RbLi₆Ni₂N₃ (R3̄m) by r2SCAN → calculated band-gap energy 0.4 eV
Li$_{2}$MgCdHfO$_{5}$ (Cm) by HSE06 → calculated band-gap energy 5.0 eV
Mg$_{5}$V$_{3}$O$_{8}$ (magnesium vanadium oxide) (Cmcm) by r2SCAN+U → calculated band-gap energy 2.1 eV
Ba$_{4}$MnFeNbSbO$_{12}$ (P4$_{2}$mc) by HSE06 → calculated band-gap energy 2.6 eV
BiTaO4 (Pnna) by HSE06 → calculated band-gap energy 4.5 eV [experiment: BiTaO4 (P-1): band gap 3.06 eV (powder, UV-vis diffuse reflectance)]
NaTi(HF2)F4 (C2/c) by HSEsol → calculated band-gap energy 7.0 eV
FeNbO2F4 (Pc) by r2SCAN+U+rVV10 → calculated band-gap energy 2.0 eV
Ba$_{5}$(BO$_{3}$)$_{3}$Cl (C222$_{1}$) by G0W0 with spin-orbit coupling → calculated band-gap energy 6.2 eV
Ruddlesden-Popper Sr$_{2}$ZrO$_{4}$ by r2SCAN → calculated band-gap energy 3.8 eV
SrCaGe2O6 (Pmn21) by r2SCAN → calculated band-gap energy 2.0 eV
Sr$_{2}$Mn$_{2}$AsP$_{2}$H (Cmcm) by r2SCAN → calculated band-gap energy 0.5 eV
MnCu2 (I4/mmm) by OFR2 → calculated band-gap energy 0.0 eV